| Formula | Space group | System | experimental value | Method | Remark | Maximum zone-center phonon frequency (no LO-TO splitting) [cm-1] |
|---|---|---|---|---|---|---|
| Cu3PSe4 | P-43m | - | - | PET-OMAD-S (machine-learned potential) | without LO-TO splitting | 331 |
| Lu₄Ir₂AgAuC₂ | I4/mmm | - | - | MACE-MPA-0 (machine-learned potential) | without LO-TO splitting | 905 |
| Sc5C3N | P63mc | +3% shear strain between [0001] and [1-100] | - | MACE-MPA-0 (machine-learned potential) | without LO-TO splitting | 575 |
| In₂Ga₂AsP₂Sb | P2 | 2 GPa | - | SevenNet-l3i5 (machine-learned potential) | without LO-TO splitting | 321 |
| La₂NbAsO₈ | I-4m2 | under biaxial strain of +1% in the (100) plane | - | DFT (r2SCAN) | without LO-TO splitting | 874 |
| Zr4GaN2S | P-6m2 | - | - | DFT (PBEsol) | without LO-TO splitting | 534 |
| strontium iron oxide Sr₃Fe₂O₅ | Immm | 6 GPa | - | SevenNet-l3i5 (machine-learned potential) | without LO-TO splitting | 501 |
| CdZn3Te4 | P-4m2 | -0.8% biaxial strain in the (001) plane | - | DFT (r2SCAN) | without LO-TO splitting | 194 |
| SrPbCdO2Br2 | Cm | on the lattice of BaPbCdO2Br2 | - | DFT (PBEsol) | without LO-TO splitting | 496 |
| LaAt₃ | Cmcm | - | - | HSE06+D3(BJ) | without LO-TO splitting | 137 |
| Sn₂GeSi | Pmm2 | - | - | PET-OMat-S (machine-learned potential) | without LO-TO splitting | 325 |
| NiAs-type titanium monosulfide | - | under biaxial strain of -0.8% in the (10-10) plane | - | DFT (r2SCAN) | without LO-TO splitting | 355 |
| titanium disulfide | R3m | - | - | GFN1-xTB (tight binding) | doubtful: it relaxed to a cell whose proportions differ from the given one's by over 8%; without LO-TO splitting | 356 |
| strontium barium copper arsenide SrBaCu₂As₂ | P-3m1 | - | - | DFT (r2SCAN) | without LO-TO splitting | 186 |
| Au-Ag-Ga compound Au₂AgGa | I4/mmm | in the unit cell of Pt₂AgGa | - | DFT (PBEsol) | without LO-TO splitting | 209 |
| W3Rh | Pm-3n | - | - | hybrid DFT (HSE06) | without LO-TO splitting | 253 |
| zinc thallium chloride ZnTl₂Cl₂ | I4/mmm | in the unit cell of HgTl₂Cl₂ | - | DFT (r2SCAN) | without LO-TO splitting | 142 |
| beryllium mercury zinc sulfide Be₂HgZnS₄ | Cm | in the unit cell of Be₂HgZnSe₄ | - | SevenNet-l3i5 (machine-learned potential) | without LO-TO splitting | 602 |
| calcium copper zinc phosphide Ca₃Cu₂Zn₂P₄ | P-3m1 | - | - | DFT (PBEsol) | without LO-TO splitting | 313 |
| scandium arsenate | Cmmm | - | - | DFT (PBEsol) | without LO-TO splitting | 782 |
| Nb-Ni compound NbNi₃ | Pmmn | under biaxial strain of -0.8% in the (010) plane | - | DFT (r2SCAN) | without LO-TO splitting | 275 |
| Pd-Pt-Sn compound Pd₂PtSn | P4/mmm | under biaxial strain of -1.5% in the (001) plane | - | DFT (r2SCAN) | without LO-TO splitting | 206 |
| vanadium gallium oxide V₃GaO₈ | Cm | -3.6% uniaxial deformation along [010], cell otherwise fixed | - | SevenNet-l3i5 (machine-learned potential) | without LO-TO splitting | 886 |
| HgMg₄Se₄Te | Imm2 | - | - | DFT (PBEsol) | without LO-TO splitting | 306 |
| Sr-Cu-Zn compound Sr₂CuZn | R3m | +3.6% strain applied along the [11-20] axis | - | DFT (PBEsol) | without LO-TO splitting | 177 |
| cesium sodium iron chloride double perovskite | Fm-3m | +1.5% shear deformation between [001] and [110] | unstrained Cs2NaFeCl6 (Fm-3m): highest zone-centre phonon 299.7 cm⁻¹ (single crystal, 110 K, polarised Raman scattering) | MACE-MPA-0 (machine-learned potential) | without LO-TO splitting | 254 |
| Ta-Be-Co compound Ta₂BeCo₃ | R-3m | in the unit cell of Ta₂BeNb₃ | - | MACE-MPA-0 (machine-learned potential) | without LO-TO splitting | 423 |
| copper germanide Cu₅Ge | R32 | under biaxial strain of +2.4% in the (0001) plane | - | SevenNet-0 (machine-learned potential) | without LO-TO splitting | 234 |
| Mg-Ir-Cu-Al compound MgIrCuAl | F-43m | - | - | MACE-MPA-0 (machine-learned potential) | without LO-TO splitting | 319 |
| K₂SeI₄ | I4/mmm | - | - | hybrid DFT (HSE06) | without LO-TO splitting | 141 |
| MgSnP₂O₈ | C2/m | (100) plane strained biaxially by -1.5%, remaining dimensions unchanged | - | DFT (PBEsol) | without LO-TO splitting | 1232 |
| niobium indium zinc carbide Nb₄InZnC₂ | P-6m2 | - | - | DFT (PBEsol) | without LO-TO splitting | 660 |